| Crystal | Symmetry | System | measured | Theory | Remark | Atomic volume [Å3/atom] |
|---|---|---|---|---|---|---|
| SrCu2GeSb2 | P-3m1 | - | - | r²SCAN+SOC | - | 23 |
| Zn2PN3 | Cmc21 | uniaxial strain ε = +1.2% along [100] | - | r2SCAN meta-GGA | - | 11 |
| ScV2B6 | P6/mmm | P6/mmm atomic arrangement with 50% mixed pairs | - | OFR2 | - | 8 |
| KHCO3 | P-1 | - | - | MACE-MPA-0 (machine-learned potential) | - | 13 |
| Mn7CuO8 | P4/mmm | - | - | MACE-MPA-0 (machine-learned potential) | not the ground state | 11 |
| ordered Sr0.5Ca0.5AuGa | P-3m1 | uniaxial strain ε = -1% along [0001] | - | r2SCAN meta-GGA | - | 23 |
| Nb3Al2 | P4/mbm | P = 10 GPa | - | r2SCAN meta-GGA | - | 16 |
| AgGaTe2 | I-42d | - | volume = 29.51 Å³/atom (diffraction) | r2SCAN meta-GGA | - | 31 |
| RbAuI4O12 | C2 | - | volume = 16.34 Å³/atom (293 K, diffraction) | HSE06 hybrid DFT | - | 17 |
| BiSbO2Se | Cmmm | (001) in-plane biaxial strain of -0.75% | - | DFT (PBEsol) | - | 17 |
| Ga4B3N7 | R3m | - | - | HSE06 hybrid DFT | - | 9 |
| Hf2CoCu3Al2 | P3m1 | - | - | r2SCAN meta-GGA | - | 15 |
| body-centered cubic Al | - | P = 2.5 GPa | Al (Fm-3m) at ambient pressure: volume = 16.60 Å³/atom (diffraction) | PET-OMat-S (machine-learned potential) | - | 17 |
| Zr2Nb2Ge3 | C2/m | - | - | r2SCAN meta-GGA | - | 18 |
| Fr3RbCu4 | Pmmm | (001) in-plane biaxial strain of +1% | - | r²SCAN0 | - | 43 |
| Ru2NiPtSi2 | P4/mmm | - | - | r2SCAN meta-GGA | - | 13 |
| delta-Pd2Al3 | P-3m1 | uniaxial strain ε = +2% along [1-100] | - | r2SCAN meta-GGA | - | 16 |
| Au2CuAlTe4 | C2 | - | - | r2SCAN meta-GGA | - | 29 |
| C4N5Te3 | P-1 | - | - | r²SCAN+D3(BJ) | - | 16 |
| Sn3F8 | P21/c | - | - | DFT-LDA | - | 14 |
| TiNb2CoCu6 | P4mm | - | - | DFT (PBEsol) | - | 13 |
| ordered Mg0.75Zn0.25S0.25Te0.75 | R3m | - | - | r2SCAN meta-GGA | - | 29 |
| ErCoC | P42/mmc | uniaxial strain ε = +1.6% along [100] | - | r2SCAN meta-GGA | doubtful: the cells may be in different spin or electronic states, so their differences needn't come from the stated change | 15 |
| ordered Hg0.75Zn0.25S0.5Te0.5 | P3m1 | - | - | r2SCAN meta-GGA | - | 29 |
| NOF | P212121 | - | - | HSE06+D3(BJ) | doubtful: it relaxed to a cell whose proportions differ from the given one's by over 8% | 17 |
| BaCaMnO4 | I4mm | - | - | HSE06 hybrid DFT | - | 13 |
| InAg2SnBi | C2/m | - | - | DFT (PBEsol) | - | 24 |
| Ti7Mo6 | R-3m | (0001) in-plane biaxial strain of -0.75% | - | r2SCAN meta-GGA | - | 17 |
| Mn4N | Pm-3m | -1.6% uniaxial strain along [111] | unstrained Mn4N (Pm-3m): volume = 11.57 Å³/atom (diffraction) | HSE06 hybrid DFT | doubtful | 13 |
| Fe4CoAl2 | R-3m | P = 2 GPa | - | CHGNet 0.3.0 (machine-learned potential) | - | 12 |
| In5AlSb6 | P3m1 | - | - | DFT (PBEsol) | - | 34 |
| Ti2Pt3 | Cmcm | - | - | DFT (PBEsol) | - | 15 |